Computed values

- CsCl-type LaIn in Pm-3m: PBEsol cell volume per atom 30 Å^3/atom
- H2AlBr5 in P1: HSE06+D3 cell volume per atom 31 Å^3/atom
- Sc2N in R-3m: vdW-DF-cx cell volume per atom 16 Å^3/atom
- Hf3TaN3 in R3m: PBEsol cell volume per atom 13 Å^3/atom
- Hf2Mn3Fe in R-3m, under uniaxial strain of -1% in the [0001] direction: SevenNet-l3i5 (machine-learned potential) cell volume per atom 14 Å^3/atom
- ordered Sn0.75Ge0.25O2 in P-4m2, at 2.5 GPa: PET-MAD-S 1.6+D3(BJ) (machine-learned potential) cell volume per atom 13 Å^3/atom
- Mg6PtIn2 in P-62m: PBEsol cell volume per atom 21 Å^3/atom
- ordered ZnS0.4Te0.6 in R3m: Stillinger-Weber (force field) cell volume per atom 25 Å^3/atom
- Ti2TaNbCu8 in C2/m, +2% isotropic strain within the (010) plane: PBEsol cell volume per atom 13 Å^3/atom
- cadmium gallium selenide in P-42m: r2SCAN+D3(BJ) cell volume per atom 26 Å^3/atom; vs experiment: CdGa2Se4 (I-4): volume = 25.28 Å³/atom (diffraction)
- YZrSnC in P-3m1: PBEsol cell volume per atom 20 Å^3/atom
- RbKCd2As2 in P-3m1: PET-OMAD-S (machine-learned potential) cell volume per atom 30 Å^3/atom
- Li4AuNI2 in Immm: rev-vdW-DF2 cell volume per atom 21 Å^3/atom
- Sr2Ni3AuZn4 in Amm2: r2SCAN+rVV10 cell volume per atom 18 Å^3/atom
- IrRhZn4Si2 in P-6m2: PBEsol cell volume per atom 14 Å^3/atom
- scandium digermanide in Cmcm, -1% isotropic strain within the (001) plane: PBEsol cell volume per atom 18 Å^3/atom
- Mg4Ag5PdSn2 in Cm: PBEsol cell volume per atom 18 Å^3/atom
- WTa in Fd-3m: r2SCAN+SOC cell volume per atom 17 Å^3/atom
- ScCu4In in F-43m, under uniaxial strain of +1.6% in the [001] direction: OFR2 cell volume per atom 14 Å^3/atom
- Y2Sc3In2N7 in R3m, -3% isotropic strain within the (0001) plane: r2SCAN+D3(BJ) cell volume per atom 12 Å^3/atom
- InSbS4 in P2/m, under uniaxial strain of -1% in the [010] direction: rVV10 cell volume per atom 23 Å^3/atom
- Ti6SnSb2 in P-62m: r2SCAN cell volume per atom 19 Å^3/atom
- CdSiAsN in I212121: PET-OMat-S (machine-learned potential) cell volume per atom 18 Å^3/atom
- B11 TiAu in P4/nmm, +1.6% uniaxial strain along [001]: PET-OMat-S (machine-learned potential) cell volume per atom 17 Å^3/atom; vs experiment: unstrained TiAu (Pm-3m): volume = 17.23 Å³/atom (diffraction)